formula	space group	case	method	remark	result	observed
monoclinic CoNi4Si10	C2/m, No. 12	-1% (001) biaxial strain	MACE-MPA-0 (machine-learned potential)	-	strain-induced change in total energy 1.901 meV/atom; ⟨σ_∥⟩ (tension positive) -2.303 GPa	-
BaPtAs	P213	-	DFT-PBE	-	volume per atom 26.5 Å^3/atom	-
rhombohedral TaMnB4	R3m, No. 160	-	DFT-r2SCAN	-	average DOS within approximately ±0.2 eV of the Fermi level 0.252 states/eV per atom; spin polarization P close to the Fermi level 50.99 %; highest spin moment of any atom 2.264 Bohr magnetons	-
ZnO	F-43m	+1.8% shear strain between [001] and [110]	DFT (LDA)	-	calculated E_g^dir 0.620 eV	unstrained ZnO (zinc blende, F-43m): band gap 3.27 eV
monoclinic TaSbO5	C2/m, No. 12	-	mBJ	-	effective mass of electrons 0.42 mₑ	-
rhombohedral Mo2CSi	R-3m, No. 166	-	DFT-r2SCAN	-	volume per atom 12.9 Å^3/atom	-
monoclinic YScSi2O7	C2, No. 5	-1% [100] uniaxial strain	DFT-PBEsol	-	strain-induced change in total energy 0.893 meV/atom; uniaxial stress σ (positive in tension) -2.221 GPa	-
h-BN	P63/mmc	-2.4% uniaxial strain along [11-20], other dimensions held	rev-vdW-DF2	-	strain-induced change in total energy 14.98 meV/atom; uniaxial stress σ (positive in tension) -22.58 GPa	-
trigonal Ta3Ti3C4	P3m1, No. 156	-	DFT-r2SCAN	-	magnetic moment 0.20 μB/atom	-
rock-salt InP	Fm-3m	-	DFT (LDA)	-	volume per atom 20.3 Å^3/atom	InP (F-43m): volume 25.41 Å³/atom (diffraction)
trigonal FeAlNAs	P3m1, No. 156	-	DFT (LDA)	not the ground state	magnetic moment 0.88 μB/atom	-
rhombohedral AlGa3AsP3	R3m, No. 160	-	DFT-PBEsol	-	volume per atom 20.8 Å^3/atom	-
Mo4Se3S5	Cm	-	PBE+D3(BJ)	-	harmonic average of the effective mass of holes over crystal directions 0.802 mₑ	-
tetragonal Tl2BC2	I4/mmm, No. 139	-	r²SCAN+SOC	-	E_form 1.14 eV per atom	-
rhombohedral C3GeSi6	R3m, No. 160	-	DFT-PBE	-	average DOS within approximately ±0.2 eV of the Fermi level 0.156 states/eV per atom	-
beta-TaNO	P2_1/c, No. 14	-0.8% (010) biaxial strain	DFT (LDA)	-	strain-induced change in total energy 2.326 meV/atom; ⟨σ_∥⟩ (tension positive) -4.193 GPa	-
lonsdaleite (C)	-	-	PET-MAD-S 1.6 (machine-learned potential)	without LO-TO splitting	highest-frequency Γ mode without LO–TO splitting 1268 1/cm	C (diamond, Fd-3m): highest zone-centre phonon 1332 cm⁻¹ (single crystal, T2g, Raman)
orthorhombic Cu6SbAsSe8	Amm2, No. 38	+1.5% (001) biaxial strain	optB88-vdW	-	average DOS within approximately ±0.4 eV of the Fermi level 0.505 states/eV per atom; strain-induced change in total energy 1.856 meV/atom; ⟨σ_∥⟩ (tension positive) 0.779 GPa	-
rhombohedral Ba2Zr2Hf3O12	R-3, No. 148	-	PET-OMat-S (machine-learned potential)	without LO-TO splitting	highest-frequency Γ mode without LO–TO splitting 700 1/cm	-
trigonal Re4SSeTe6	P3m1, No. 156	-	DFT-PBEsol	-	average DOS within approximately ±0.4 eV of the Fermi level 0.818 states/eV per atom; spin polarization P close to the Fermi level 15.61 %; highest spin moment of any atom 0.547 Bohr magnetons	-
cubic Ag2O	Pn-3m, No. 224	-	DFT-PBE	-	Hill shear modulus 1.61 GPa; Hill-averaged Young's modulus 4.80 GPa; stiffness matrix element C11 73.54 GPa; stiffness matrix element C12 68.77 GPa; stiffness matrix element C44 1.24 GPa; ν_VRH 0.489	-
half-Heusler LiAuSb	-	-	DFT-r2SCAN	-	average DOS within approximately ±0.4 eV of the Fermi level 0.413 states/eV per atom	-
cubic MnNiSb	F-43m, No. 216	cell parameters taken from MnPtSb	DFT-r2SCAN	-	average DOS within approximately ±0.2 eV of the Fermi level 0.390 states/eV per atom; mean Fermi speed 6.601 10⁵ m/s; spin polarization P close to the Fermi level 37.16 %; highest spin moment of any atom 4.185 Bohr magnetons	unstrained MnNiSb (half-Heusler, F-43m): ordered moment 3.85 μB (for Mn, spin moment only, XMCD sum rules)
trigonal HfZrSnS6	P3m1, No. 156	+0.75% (0001) biaxial strain	PET-OMat-S+D3(BJ) (machine-learned potential)	-	strain-induced change in total energy 1.294 meV/atom; ⟨σ_∥⟩ (tension positive) 1.235 GPa	-
In3Ga2AlP6	Cm	-1% uniaxial strain along [100]	PBE0@PBE	-	calculated energy band gap 2.36 eV	-
tetragonal Ag2GaAlS4	I-4, No. 82	+0.8% (001) biaxial strain	DFT-r2SCAN	-	calculated energy band gap 1.97 eV	-
rhombohedral ScBi2FeO6	R3, No. 146	-	LAK	doubtful: it includes the strain energy of another functional's geometry	E_form -2.11 eV per atom	-
LiSbS2	R-3m	-	DFT-PBEsol	-	mass per unit volume 4.047 g/cm3; average distance from each atom to its closest neighbor 2.688 angstrom; a-axis lattice constant 3.848 angstrom; c lattice constant 18.51 angstrom; S-site bond length averaged over the 6 nearest neighbours 2.705 angstrom	-
WS2	-	sheet, +1% uniaxial strain in its plane, at right angles to a shortest lattice vector	DFT-PBEsol	without LO-TO splitting	highest-frequency Γ mode without LO–TO splitting 436 1/cm	-
tetragonal BaC2	I4/mmm, No. 139	-	DFT-PBE	-	E_form 0.00 eV per atom	formation enthalpy -18 kcal/mol (298 K)
Hf2ZrSSe5	P3m1	-	PBE+D3(BJ)	-	volume per atom 23.9 Å^3/atom	-
Cs2AgScCl6	P4/mmm	-	PET-MAD-S 1.6 (machine-learned potential)	without LO-TO splitting	highest-frequency Γ mode without LO–TO splitting 360 1/cm	-